DFT results

Formula	Symmetry	Case	Theory	Result	experiment
Co6HfSi6	P6/mmm	-	r2SCAN meta-GGA	lattice constant a 4.849 Å; lattice constant c 7.470 Å	-
monoclinic ZrO2	-	-	HSE06 hybrid DFT	lattice constant a 5.150 Å; lattice constant b 5.199 Å; lattice constant c 5.322 Å; density 5.826 g/cm³; mean distance to the nearest neighbour 2.081 Å; β of the conventional cell 99.56 °	a = 5.147, b = 5.204, c = 5.313 Å (X-ray powder diffraction, on the paper's own axes), density = 5.89 g/cm³ (baddeleyite, specific gravity)
Hf3Sc5N8	R-3m	S_{N} (next to 3 Hf and 3 Sc), 1/16 substitution	r2SCAN meta-GGA	lattice constant a 6.436 Å; lattice constant c 15.76 Å; mean distance from the doped site to its 6 nearest neighbours 2.407 Å; change in volume per atom 3.091 %	-
CoCu2Ba2O2Se2	I4/mmm	-	GGA-PBEsol	lattice constant a 3.931 Å; lattice constant c 20.40 Å; density 6.856 g/cm³; mean distance to the nearest neighbour 2.350 Å; mean distance from Se to its 4 nearest neighbours 2.458 Å	-
Al2GaIn3As6	Cm	Ge_{In} (site 2 of 3), 1/9 substitution	r2SCAN meta-GGA	lattice constant a 13.80 Å; lattice constant b 4.149 Å; lattice constant c 11.78 Å; mean distance from the doped site to its 4 nearest neighbours 2.540 Å; change in volume per atom -0.324 %	-
GaAl3Sb3As	R3m	Pb_{Ga}, 1/4 substitution	r2SCAN meta-GGA	lattice constant a 8.598 Å; lattice constant c 10.62 Å; mean distance from the doped site to its 4 nearest neighbours 2.904 Å; change in volume per atom 2.411 %	-
Cu3SrO4	P4/mmm	-	GGA-PBEsol	lattice constant a 5.445 Å; lattice constant c 3.543 Å	Cu3SrO4 (P4/mmm): a = 5.42 Å (film, 30 nm, electron diffraction)
rock-salt InP	-	N_{P}, 1/16 substitution	r2SCAN meta-GGA	lattice constant a 5.473 Å; mean distance from the doped site to its 6 nearest neighbours 2.605 Å; change in volume per atom -1.049 %	-
Zr5Hf2C3N4	Cm	-	r2SCAN meta-GGA	lattice constant a 5.664 Å; lattice constant b 3.270 Å; lattice constant c 18.79 Å	-
Ca3GeN3	R-3	P_{N}, 1/12 substitution	r2SCAN meta-GGA	lattice constant a 9.291 Å; lattice constant c 9.451 Å; mean distance from the doped site to its nearest neighbour 2.274 Å; change in volume per atom 5.071 %	-
AuIr2Si2	I4/mmm	-	r2SCAN meta-GGA	lattice constant a 3.663 Å; lattice constant c 11.41 Å; density 13.83 g/cm³; mean distance to the nearest neighbour 2.474 Å; shortest distance between two atoms 2.360 Å	-
NiBaO3	P6_3mc	Ti_{Ba}, 1/6 substitution	GGA-PBEsol	lattice constant a 5.554 Å; lattice constant c 4.880 Å; mean distance from the doped site to its 18 nearest neighbours 3.037 Å; change in volume per atom 0.717 %	-
SnAl4Pt3La2	P-4m2	-	r2SCAN meta-GGA	lattice constant a 4.381 Å; lattice constant c 10.63 Å	-
TiSiC2	P-4m2	-	r2SCAN meta-GGA	lattice constant a 3.182 Å; lattice constant c 9.258 Å	-
Nb5V	C2/m	Mo substituting for Nb (site 3 of 3), 1 in 20	GGA-PBEsol	lattice constant a 4.579 Å; lattice constant b 13.58 Å; lattice constant c 3.223 Å; mean distance from the doped site to its 14 nearest neighbours 2.969 Å; change in volume per atom -0.644 %	-
Fe3Ti2As2	R3m	Y_{Ti} (13-fold site), Y doping level: 25%	r2SCAN meta-GGA	lattice constant a 4.107 Å; lattice constant c 21.82 Å; mean distance from the doped site to its 13 nearest neighbours 3.035 Å; change in volume per atom 18.10 %	-